GGA-PBE run on cubic Au(111) surface (Fm-3m, no. 225), 7.1 Å film finished: vacuum work function = 5.11 eV [experiment: work function 5.5 eV ((111) face, two-photon photoemission)]
PBE+D3(BJ) run on WReSe4 (Cm), sheet, 1 layer finished: vacuum work function = 4.29 eV
PBEsol+D3 run on tetragonal In1 P1 S4 (I-4, no. 82), neutral S_{i} center, 30-atom cell finished: calculated widest DOS gap near the Fermi level E_F = 1.750 eV, calculated energy separation between the highest filled and lowest empty states = 1.750 eV [experiment: undoped In1 P1 S4 (I-4): band gap 3.44 eV]
HSE06@PBE run on wurtzite CdS(11-20) surface (P63mc, no. 186), 4.1 Å film finished: calculated energy gap = 3.29 eV [experiment: bulk CdS (P63mc): band gap 2.41 eV]
GGA-PBE run on FeB-type TiSi(100) surface (Pnma, no. 62), 9.8 Å film finished: DOS within ~0.2 eV of E_F = 0.580 states/eV per atom
PBE+rVV10L run on orthorhombic As2 Cd1 Rb1 Y1(010) surface (Cmc21, no. 36), 15.0 Å film finished: E_vac − E_CBM = 3.23 eV
HSE06@PBE run on tetragonal H1 I1 Na1 Rb1(110) surface (P4mm, no. 99), 6.1 Å film finished: calculated energy gap = 4.15 eV
GGA-PBEsol run on orthorhombic tridymite (SiO2) (C2221, no. 20), (110) slab, 13.1 Å film finished: specific surface energy = 1.86 J m⁻² [experiment: SiO2 (phase not stated): mean surface energy 0.2577 J/m² (powder, filler surface in air, sum of dispersion and polar components, gravimetric wetting measurement)]
GGA-PBEsol run on orthorhombic Al1 Ti1(110) surface (Pmmm, no. 47), 9.5 Å film finished: specific surface energy = 1.59 J m⁻²
PBE+D3(BJ) run on trigonal Pd2 S1 Se1 Te2 (P3m1, no. 156), neutral V_{Pd} center (next to 6 Te), 36-atom cell, from the pure elements finished: E_f = 1.67 eV
GGA-PBEsol run on Y2GeSiO7 (Cm), neutral Ge-on-Si antisite, 55-atom cell finished: mean outward NN displacement Δr around the defect = 0.104 Å, maximum atomic displacement in the host lattice = 0.350 Å
GGA-PBEsol run on monoclinic Ba1 S2 (C2/c, no. 15), neutral V_{Ba} center, 24-atom cell (remark: doubtful: the moment doesn't fit the electron count, so bands are partly filled on this k-mesh) finished: net μ_spin per cell = 1.765 Bohr magnetons, highest spin moment of any atom = 0.183 Bohr magnetons